Relaxed structures from a DFT study of InSb (F-43m) with Cd on 1.56% of the In sites (2.3×10²⁰ cm⁻³); periodic array of neutral dopants, at the undoped r2SCAN+rVV10 lattice

They can include metastable forms, forms that only their symmetry keeps from distorting, and reference structures, such as a clean host or a free molecule. Many lattices were held, and may come from another functional.

A doped cell (1 Cd, 63 In and 64 Sb atoms), relaxed in r2SCAN on the undoped crystal's lattice:
128
Lattice="0 13.0415 13.0415 13.0415 0 13.0415 13.0415 13.0415 0" pbc="T T T"
Cd 0 0 0
In 3.247 3.247 0.03
In 6.521 6.521 0
In 9.795 9.795 0.03
Sb 1.61 1.61 1.61
Sb 4.893 4.893 1.628
Sb 8.148 8.148 1.628
Sb 11.432 11.432 1.61
In 3.247 0.03 3.247
In 0.03 3.247 3.247
In 13.012 9.795 3.247
In 9.795 13.012 3.247
In 6.518 3.261 3.261
In 3.261 6.518 3.261
In 9.781 6.523 3.261
In 6.523 9.781 3.261
Sb 4.893 1.628 4.893
Sb 1.628 4.893 4.893
Sb 8.152 4.89 4.89
Sb 11.414 8.148 4.893
Sb 4.89 8.152 4.89
Sb 8.148 11.414 4.893
Sb 14.672 11.411 4.876
Sb 11.411 14.672 4.876
In 6.521 0 6.521
In 3.261 3.261 6.518
In 9.781 3.261 6.523
In 0 6.521 6.521
In 6.521 6.521 6.521
In 13.041 6.521 6.521
In 3.261 9.781 6.523
In 9.781 9.781 6.518
In 16.296 9.787 6.515
In 6.521 13.041 6.521
In 13.041 13.041 6.507
In 9.787 16.296 6.515
Sb 8.148 1.628 8.148
Sb 11.414 4.893 8.148
Sb 1.628 8.148 8.148
Sb 4.893 11.414 8.148
Sb 11.413 11.413 8.148
Sb 14.67 14.67 8.148
Sb 4.89 4.89 8.152
Sb 8.152 8.152 8.152
Sb 14.674 8.151 8.151
Sb 17.932 11.409 8.151
Sb 8.151 14.674 8.151
Sb 11.409 17.932 8.151
In 9.795 0.03 9.795
In 13.012 3.247 9.795
In 6.523 3.261 9.781
In 3.261 6.523 9.781
In 9.781 6.518 9.781
In 16.296 6.515 9.787
In 0.03 9.795 9.795
In 6.518 9.781 9.781
In 13.04 9.78 9.78
In 19.568 9.787 9.787
In 3.247 13.012 9.795
In 9.78 13.04 9.78
In 16.303 13.043 9.78
In 6.515 16.296 9.787
In 13.043 16.303 9.78
In 9.787 19.568 9.787
Sb 11.432 1.61 11.432
Sb 8.148 4.893 11.414
Sb 14.672 4.876 11.411
Sb 4.893 8.148 11.414
Sb 11.413 8.148 11.413
Sb 17.932 8.151 11.409
Sb 1.61 11.432 11.432
Sb 8.148 11.413 11.413
Sb 14.672 11.411 11.411
Sb 21.207 11.411 11.411
Sb 4.876 14.672 11.411
Sb 11.411 14.672 11.411
Sb 17.935 14.67 11.413
Sb 8.151 17.932 11.409
Sb 14.67 17.935 11.413
Sb 11.411 21.207 11.411
In 9.795 3.247 13.012
In 6.521 6.521 13.041
In 13.041 6.507 13.041
In 3.247 9.795 13.012
In 9.78 9.78 13.04
In 16.303 9.78 13.043
In 6.507 13.041 13.041
In 13.041 13.041 13.041
In 19.576 13.041 13.041
In 9.78 16.303 13.043
In 16.303 16.303 13.04
In 13.041 19.576 13.041
Sb 11.411 4.876 14.672
Sb 14.67 8.148 14.67
Sb 8.151 8.151 14.674
Sb 4.876 11.411 14.672
Sb 11.411 11.411 14.672
Sb 17.935 11.413 14.67
Sb 8.148 14.67 14.67
Sb 14.672 14.672 14.672
Sb 21.207 14.672 14.672
Sb 11.413 17.935 14.67
Sb 17.932 17.932 14.674
Sb 14.672 21.207 14.672
In 9.787 6.515 16.296
In 6.515 9.787 16.296
In 13.043 9.78 16.303
In 9.78 13.043 16.303
In 16.303 13.04 16.303
In 13.04 16.303 16.303
In 19.568 16.296 16.296
In 16.296 19.568 16.296
Sb 11.409 8.151 17.932
Sb 8.151 11.409 17.932
Sb 14.67 11.413 17.935
Sb 11.413 14.67 17.935
Sb 17.932 14.674 17.932
Sb 14.674 17.932 17.932
Sb 21.193 17.931 17.931
Sb 17.931 21.193 17.931
In 9.787 9.787 19.568
In 13.041 13.041 19.576
In 16.296 16.296 19.568
In 19.562 19.562 19.562
Sb 11.411 11.411 21.207
Sb 14.672 14.672 21.207
Sb 17.931 17.931 21.193
Sb 21.193 21.193 21.193
